DFT results

compound & symmetry & system & measured & theory & remark & result \\
\hline
Sb2S3 & - & 2D sheet & - & HSE06@PBE & - & conduction band minimum below the vacuum level 3.87 eV \\
SiO2 & P2_12_12_1 & +2% biaxial strain parallel to (010) & - & BKS (force field) & - & ΔE vs. the undeformed cell 1.648 meV per atom; average in-plane normal stress (+ tensile, − compressive) 0.950 GPa \\
SiS2 & C2 & - & SiS2 (I-42d): volume 21.34 Å³/atom (diffraction) & SevenNet-0 (machine-learned potential) & - & V/N 28.3 Å³/atom \\
NiCuSbS3 & P2_12_12_1 & +0.5% biaxial strain parallel to (001) & - & r2SCAN meta-GGA & - & distance from Cu to its farthest first-shell neighbor 2.283 Å; out-of-plane strain ε_⊥ for the (001) orientation -0.409 % \\
Ru3AlCo3 & R3m & - & - & BEEF-vdW & not the ground state & net magnetic moment μ 0.60 μB per atom \\
ZrICl & P1 & Cm order & - & HSE06+D3 & - & V/N 28.7 Å³/atom \\
TlSc3 & Pm-3m & - & - & MACE-MPA-0 (machine-learned potential) & - & bulk modulus B_0 60 GPa \\
GaPd2Mn & Fm-3m & - & - & rSCAN & - & net magnetic moment μ 1.08 μB per atom \\
In9Zn3SrBa2 & Fmm2 & - & - & r2SCAN meta-GGA & - & enthalpy of formation -0.46 eV atom⁻¹ \\
Ag3HfF7 & Cm & -1.2% uniaxial strain along [100] & - & SevenNet-0 (machine-learned potential) & - & ΔE vs. the undeformed cell 0.221 meV per atom; uniaxial stress (tension positive) -0.376 GPa \\
CuLiS & Pnma & - & - & r2SCAN meta-GGA & doubtful: it includes the strain energy of another functional's geometry & enthalpy of formation -0.81 eV atom⁻¹ \\
InB5PSb5 & P3m1 & - & - & r2SCAN meta-GGA & - & V/N 19.8 Å³/atom \\
Ti3Si4C7 & R3m & +2.4% biaxial strain parallel to (0001) & - & SevenNet-l3i5+D3(BJ) (machine-learned potential) & - & V/N 11.7 Å³/atom \\
θ-Al2O3 & - & +3.38% [100]/[010] shear strain & - & mBEEF & doubtful: the differences between the cells may be largely numerical noise or rounding & electron band mass 0.40 m0 \\
CrBaS2O8 & R-3 & - & - & HSE06 hybrid DFT & - & net magnetic moment μ 0.33 μB per atom \\
RhAsS & Pmn21 & - & - & WC & doubtful: it includes the strain energy of another functional's geometry & enthalpy of formation -0.65 eV atom⁻¹ \\
Al2Ir & Fm-3m & +1% uniaxial deformation along [111] & - & CHGNet 0.3.0 (machine-learned potential) & - & V/N 17.3 Å³/atom \\
SnAl7Ba2 & P-4m2 & keeping the Ba2Ga7Sn lattice & - & optPBE-vdW & - & average DOS within approximately ±0.2 eV of the Fermi level 0.305 states/eV per atom \\
Al2SSe2 & Cc & +1% uniaxial deformation along [001] & - & GGA-PBEsol & doubtful & hole effective mass m_h* harmonically averaged over directions 0.766 m0 \\
BaSr2PdO5 & Immm & - & - & r2SCAN-L & - & average DOS within approximately ±0.2 eV of the Fermi level 0.285 states/eV per atom \\
B6P3AsSb2 & P3m1 & - & - & evGW@r2SCAN & - & computed E_g 0.87 eV \\
NbTaRb2O6 & Imm2 & +1.12% [010]/[100] shear strain & - & HSE06 hybrid DFT & doubtful & hole effective mass m_h* harmonically averaged over directions 1.602 m0 \\
CrPt6Au & P4/mmm & spins alternating (100) planes & - & GGA-PBEsol & doubtful & ΔE vs. ferromagnetic start 17.75 meV per Cr atom \\
3R-Lu2CCl2 & - & external pressure of 1 GPa & - & B1WC & - & computed E_g 1.81 eV \\